Simulation summary

crystal, space group, case, expt., functional, remark, result
tellurium dioxide (TeO₂), "P4₃2₁2, tetragonal", "(001) surface plane, 9.3 Å slab", -, HSE, -, ionization energy 6.10 eV
CdGeCl6, R3, -, -, SevenNet-l3i5+D3(BJ) (machine-learned potential), -, ΔHf -1.02 eV per atom
lanthanum oxyiodide (LaOI), "P4/nmm, tetragonal", -, -, MACE-MPA-0+D3(BJ) (machine-learned potential), -, arithmetic mean of the Voigt and Reuss shear moduli 27.70 GPa; Young's modulus (Voigt–Reuss–Hill average) 66.54 GPa; elastic constant C11 113.9 GPa; elastic constant C12 31.28 GPa; elastic constant C13 21.15 GPa; elastic constant C33 30.66 GPa
SiGe₇, "P3m1, trigonal", "In-for-Ge substitution (site 6 of 7), 1 out of 63", -, PBE+D3, -, calculated gap between the highest occupied and lowest unoccupied levels 0.000 eV
Rh, Fm-3m, "(111) surface, 8.7 Å film", -, PW91, -, surface formation energy 2.00 J m-2
intermetallic IrCo₂Al(010), "Immm, orthorhombic", 4.1 Å slab, -, GGA-PBEsol, -, net magnetic moment μ 0.80 μB/atom
copper nickel sulfide CuNiS₂, "P3m1, trigonal", -, -, r²SCAN, -, ΔHf -0.30 eV per atom
Ga₄Se₃S, "Cm, monoclinic", -, -, MACE-MPA-0+D3(BJ) (machine-learned potential), -, ΔHf -0.63 eV per atom
Ba, Fm-3m, "(111) surface, 3.6 Å film", -, WC, doubtful: it includes the strain energy of another functional's geometry, surface formation energy 0.37 J m-2
TaNbCN, "Pm, monoclinic", "neutral Nb-site vacancy (site 1 of 3), 24-atom simulation cell, with respect to the elemental phases", -, GGA-PBEsol, -, E_f 1.54 eV
4H-SnS2, P63mc, "sheet, 2 layers", SnS2 (P-3m1): electron affinity = 4.2 eV, PBEsol+D3(BJ), -, E_vac − E_CBM 5.39 eV
intermetallic SrAl₄(100), "I4/mmm, tetragonal", 6.6 Å slab, -, r²SCAN, -, average DOS within approximately ±0.2 eV of the Fermi level 0.522 states/eV per atom
TiHfCN, P4/mmm, "(110) surface, 6.8 Å film", -, GGA-PBE, -, mean NN distance 2.164 Å; distance between the top and bottom atomic planes of the slab 4.594 Å; minimum atomic pair distance r_min 2.039 Å
hafnium titanium nitride Hf₃TiN₂, "Amm2, orthorhombic", "(010) surface plane, 11.2 Å slab", -, GGA-PBEsol, -, mean NN distance 2.146 Å; distance between the top and bottom atomic planes of the slab 10.32 Å; minimum atomic pair distance r_min 2.077 Å
titanium monoselenide (TiSe), "Pnma, orthorhombic", "(001) surface plane, 12.3 Å slab", -, GGA-PBEsol, -, work function 4.04 eV
Pt₅S₂Se₈, "P3̄m1, trigonal", -, -, GFN1-xTB (tight binding), -, average DOS within approximately ±0.4 eV of the Fermi level 0.323 states/eV per atom
CsSbO₃, "Pm3̄m, cubic", -, -, r²SCAN, -, unit-cell edge length a 4.136 Å; density 7.105 g cm⁻³; mean NN distance 2.239 Å; average distance from Sb to its 6 nearest neighbors 2.068 Å
rock-salt PbSe, Fm-3m, -, "shear modulus = 26.2 GPa (isotropic average of measured elastic constants), Young's modulus = 65.2 GPa (300 K, ultrasonic pulse-echo), C11 = 123.7 GPa (rock salt, 298 K), C12 = 19.3 GPa (rock salt, 298 K), C44 = 16.42 GPa (rock salt, 195.8 K), Poisson's ratio = 0.291 (isotropic average of measured elastic constants)", AM05, -, arithmetic mean of the Voigt and Reuss shear moduli 28.59 GPa; Young's modulus (Voigt–Reuss–Hill average) 72.01 GPa; elastic constant C11 126.3 GPa; elastic constant C12 11.61 GPa; elastic constant C44 17.22 GPa; Hill-averaged Poisson ratio 0.259
AlB2P3, P3m1, "(11-20) surface, 6.8 Å film", -, HSEsol, -, calculated smallest direct gap 1.525 eV
AlGaZnO4, Imma, -, -, GGA-PBEsol, -, ω_max(Γ) of the simulation cell 715.5 1/cm
HfZrS₂Se₂, "Cm, monoclinic", "freestanding sheet, 3 layers thick", -, HSE06@PBE, doubtful, ionization energy 6.18 eV
intermetallic NiPd, "P3̄m1, trigonal", -, -, EAM (force field), -, compression modulus 157 GPa
intermetallic SrAl₃Ga, "I4̄m2, tetragonal", -, -, PET-OMat-S (machine-learned potential), -, ΔHf -0.27 eV per atom
GaAl4As3Sb2, R3m, "(11-20) surface, 8.4 Å film", -, GGA-PBE, -, calculated smallest direct gap 1.214 eV
BiInAsSb(112̄0), "R3m, rhombohedral", 6.2 Å slab, -, r²SCAN, -, work function 4.19 eV
bismuth selenochloride (BiSeCl), "Pnma, orthorhombic", "(001) surface plane, 11.7 Å slab", -, GGA-PBE, doubtful: this method may have relaxed the cell to another structure than the given one, mean NN distance 2.825 Å; distance between the top and bottom atomic planes of the slab 11.17 Å; minimum atomic pair distance r_min 2.700 Å
magnesium cadmium oxide MgCd₂O₃, "Cm, monoclinic", -, -, GGA-PBEsol, -, average distance from Cd to its 4 nearest neighbors 2.195 Å
In₃PAs₂(110), "C222₁, orthorhombic", 5.7 Å slab, -, HSEsol, -, E_vac − E_CBM 3.44 eV
TiPBr, "Pmmn, orthorhombic", -, -, rVV10, "doubtful: the average over energy may be far from the value at the Fermi level itself, and can even change the other way", average DOS within approximately ±0.4 eV of the Fermi level 0.267 states/eV per atom
rutile titanium dioxide(110), "P4₂/mnm, tetragonal", 9.7 Å slab, "bulk TiO2 (rutile, P42/mnm): band gap = 3.0 eV (bulk)", GGA-PBE, -, calculated energy band gap 1.45 eV
zirconium carbosulfide MAX phase, -, "neutral S-site vacancy, periodic cell with 32 atoms", -, LAK, doubtful, average DOS within approximately ±0.4 eV of the Fermi level 0.249 states/eV per atom
zinc tin oxide ZnSnO₂, "Pm, monoclinic", "N-for-O substitution (3-fold site), with 12.5% nitrogen", -, GGA-PBE, -, unit-cell edge length a 3.506 Å; cell parameter along the b axis 3.484 Å; length of lattice vector c 5.119 Å; average of the 3 shortest interatomic distances from the doping site 2.072 Å; relative change in volume per atom -2.149 %